| compound | symmetry | case | experiment | functional | remark | result |
|---|---|---|---|---|---|---|
| ZnMn₂Se₄ (zinc manganese selenide) | No. 141 | Cu atom occupying a Zn lattice site, 1 out of 4 | - | MACE-MPA-0 (machine-learned potential) | - | energy of substitution 0.6 eV |
| PbSn₂SiGe₄ | No. 6 | - | - | DFT (r2SCAN) | - | heat of formation 0.2 eV/atom |
| Ti2Ga | - | (10-10) film, about 8 Å thick | - | DFT-PBE | - | WF 3.9 eV |
| NaAgCl₂ (sodium silver chloride) | No. 123 | (110) slab, film thickness 5.5 Å | - | DFT (LDA) | doubtful: it includes the strain energy of another functional's geometry | E_surf 0.3 J m-2 |
| NaCl-type lanthanum arsenide | - | neutral vacant As site, La-rich limit, 32-atom supercell | - | vdW-DF | doubtful: it includes the strain energy of another functional's geometry | formation energy E_f 0.3 eV |
| Hf2Zr3S10 | C2/m | - | - | vdW-DF-cx | doubtful: differences from other cells or methods may come from unequal k-meshes, smearings or other settings | effective mass of electrons 0.62 m0 |
| SiP (silicon phosphide) | - | neutral vacant P site (site 3 of 3) in a sheet, supercell size: 36 atoms | - | DFT-PBEsol | - | vertical distance between the top and bottom atoms 4.779 Å; average displacement of first-nearest-neighbor atoms away from the defect site -0.169 Å; maximum displacement of a host atom from its unrelaxed position 0.427 Å |
| SnSi₂ (tin silicide) | No. 74 | (110) slab, hydrogen-terminated film, 7.7 Å thick | - | DFT-PBE | - | nucleus-to-nucleus film thickness excluding hydrogen atoms 7.152 Å; closest contact distance among atoms other than hydrogen 2.356 Å |
| SnSi₂Ge₃(010) slab | No. 44 | hydrogen-terminated film, 12.1 Å thick | - | DFT-PBE | doubtful: it includes the strain energy of another functional's geometry | surface energy referenced to the bulk and molecular H₂ 0.249 J m-2 |
| AlIn5WO12 | P1 | - | - | DFT-PBE | - | Al–neighbour distance averaged over the 6 closest atoms 2.072 Å |
| MgSnO2 | P21/m | (010) surface, 5.3 Å film | - | DFT (r2SCAN) | - | IP 4.7 eV |
| GaAl2As3 | - | (010) film, about 12 Å thick ({110} on the underlying cubic axes), with Sb for the outermost As | - | PW91 | - | electron affinity (EA) 4.0 eV |
| Ru | - | (10-10) film, about 7 Å thick, with Ni for the outermost Ru | - | DFT-PBEsol | - | density of states within about 0.2 eV of the Fermi energy 1.338 states/eV per atom |
| GdN | - | (001) film, about 12 Å thick | - | DFT (LDA) | - | calculated bandgap 0.0 eV |
| Sr-Zr-In compound SrZrIn₆ | No. 123 | - | - | LAK | - | heat of formation -0.3 eV/atom |
| Co-Zn-Sn compound Co₂ZnSn | No. 123 | (110) slab, film thickness 8.6 Å | - | DFT-PBE | doubtful | WF 4.5 eV |
| Ti₄HgPbC₂ (titanium mercury lead carbide) | No. 187 | - | - | DFT (r2SCAN) | - | density of states within about 0.2 eV of the Fermi energy 0.353 states/eV per atom |
| corundum-type indium(III) oxide | - | - | bulk modulus = 176 GPa (powder, room-temperature X-ray diffraction in a diamond anvil cell) | DFT (r2SCAN) | - | B0 177 GPa |
| B2 FeCo | No. 221 | - | volume = 11.66 Å³/atom (diffraction) | PET-OMat-S (machine-learned potential) | - | volume 11 A^3/atom |
| B1 aluminum nitride | - | - | AlN (P63mc): volume = 10.43 Å³/atom (diffraction) | DFT (r2SCAN) | - | volume 8 A^3/atom |
| NiSi₃P₄ | No. 121 | neutral Ni-on-Si antisite defect (site 2 of 2), supercell size: 32 atoms | - | DFT (r2SCAN) | doubtful: the moment doesn't fit the electron count, so bands are partly filled on this k-mesh | total spin moment ms of the cell 0.595 μB; largest atomic spin magnetic moment 0.156 μB |
| TlNaF₂ (thallium sodium fluoride) | No. 166 | (112̄0) slab, film thickness 7.0 Å | - | HSE06@PBE | - | calculated bandgap 4.1 eV |
| ZrNiSi₂ (zirconium nickel silicide) | No. 31 | - | - | DFT-PBE | - | lattice parameter a 3.877 Å; lattice parameter b 5.718 Å; c 5.225 Å; density 5.909 g cm⁻³; mean nearest-neighbour distance 2.466 Å; minimum distance between any two atoms 2.366 Å |
| In₅AlN₆ (indium aluminum nitride) | No. 156 | Pb atom occupying an In lattice site (site 1 of 5), 1 out of 15 | - | PET-OMAD-S (machine-learned potential) | - | energy of substitution 1.8 eV |